Simulation summary

Formula	Symmetry	System	Functional	Remark	Result	experiment
CrRu2Ir6	C2/m	-	HSE06	-	density of states within about 0.2 eV of the Fermi level 0.634 states/eV per atom	-
Zr2Pt3Pd3	Pmmm	-	PBEsol	-	formation energy -0.97 eV/atom	-
Ta7Mo	I4/mmm	biaxial ε∥ = +0.5%, (001) plane	TM	-	density of states within about 0.2 eV of the Fermi level 1.188 states/eV per atom; energy relative to the unstrained cell 0.671 meV/atom; mean in-plane stress, positive in tension 1.202 GPa	-
Cu5AuAg2In6Sn2	Fmm2	+2.4% biaxial strain in the (010) plane	PET-OMAD-S (machine-learned potential)	-	volume 18.9 Å³/atom	-
Cd2Ta3O8	C2/m	-	r²SCAN	-	mean distance from the Cd site to its 6 nearest neighbours 2.399 Å	-
MgNi2	Pnma	-	PBEsol+DMFT	-	largest lasting moment of a d shell in the paramagnet 0.152 μB; largest instantaneous moment of a d shell 0.946 μB; mass enhancement of the quasiparticles 1.733	-
RhAsS	Pmn21	on the lattice of CoAsS	revTPSS	-	calculated smallest direct gap 0.874 eV	-
CuAg3V4O12	Immm	-1.5% biaxial strain in the (001) plane	PBEsol+DMFT	-	largest lasting moment of a d shell in the paramagnet 0.737 μB; largest instantaneous moment of a d shell 1.523 μB; mass enhancement of the quasiparticles 2.364	-
La4MgIn3	R-3m	-	rev-vdW-DF2	-	formation energy -0.45 eV/atom	-
SnTeS4	P2/m	+3% shear strain between [100] and [010]	LDA	doubtful	hole mass (harmonic mean over directions) 0.635 m_e	-
NdAgIn3	I4mm	-	PET-OMat-S (machine-learned potential)	without LO-TO splitting	highest zone-center phonon frequency 195 cm-1	-
LaOBr (lanthanum oxide bromide)	P4/nmm	in the unit cell of YOBr	rev-vdW-DF2	-	mean electron effective mass 0.68 m_e	-
In3GaPAs3	Cm	-	PET-OMAD-S (machine-learned potential)	-	volume 26.1 Å³/atom	-
InSeBr (indium selenobromide)	P3m1	-	r2SCAN+D3(BJ)	-	median energy of the optical transitions 5.902 eV	-
NbPt2SSe5	P3m1	-	r2SCAN+D3(BJ)	-	density of states within about 0.2 eV of the Fermi level 0.277 states/eV per atom	-
Nb8Al	I4/mmm	-	PBEsol	-	elastic constant C33 244.2 GPa; elastic constant C44 45.27 GPa; Poisson's ratio (Hill average) 0.411; longitudinal speed of sound in a polycrystal 5.180 km/s; transverse speed of sound in a polycrystal 2.015 km/s; elastic Debye temperature 262.8 K	-
Ba3CaTi4O10	I4/mmm	-	PBEsol	-	transverse speed of sound in a polycrystal 3.498 km/s; elastic Debye temperature 485.7 K	-
In4PBi2Sb	I-4	-	BLYP+D3	-	calculated band gap 0.00 eV	-
C6ClI2N3O6	C2	-	rVV10	-	mean distance from the Cl site to its first shell of neighbours 1.721 Å	-
C10H14O4Pt	P-1	biaxial ε∥ = -0.5%, (001) plane	rVV10	-	volume 9.1 Å³/atom	unstrained C10H14O4Pt (P-1): volume = 9.54 Å³/atom (200 K, diffraction)
Sr2ZrSnO6	P4/mmm	-	PBEsol	-	median energy of the optical transitions 8.113 eV	-
Al5InN6	P2/m	-	r²SCAN	-	volume 9.0 Å³/atom	-
Ca2Ag3Ga	R-3m	-	r2SCAN+rVV10	-	volume 21.0 Å³/atom	-
Ti4Ru2NiAl9	P4mm	+1% strain applied along the [001] axis	HISS	-	volume 14.6 Å³/atom	-
VFe2Al	P4/mmm	-	HSE06	-	calculated band gap 0.00 eV	-
V2CrMn	Fm-3m	-	HSE06	-	elastic constant C44 58.89 GPa; Poisson's ratio (Hill average) 0.337; longitudinal speed of sound in a polycrystal 7.235 km/s; transverse speed of sound in a polycrystal 3.588 km/s; elastic Debye temperature 528.9 K	-
In2SbAs	P-6m2	at 2 GPa	r²SCAN	-	change in volume -3.046 %	-
Sr2UCu2S5	C2/m	+1% uniaxial strain along [001]	HISS	-	calculated band gap 1.72 eV	-
Mn5Ge	P-62m	-	OFR2	doubtful: it includes the strain energy of another functional's geometry	formation energy 0.04 eV/atom	-
Y3GaSe4S2	P1	biaxial ε∥ = +3.6%, (001) plane	AK13	-	calculated band gap 2.44 eV	-
Zr3Co3Zn2Hg	Amm2	-	r²SCAN	-	density of states within about 0.4 eV of the Fermi level 0.699 states/eV per atom; spin polarisation near the Fermi level -10.45 %; largest spin moment on one atom 1.607 μB	-
PdAu4	Immm	-	PBEsol	-	bulk modulus 181 GPa	-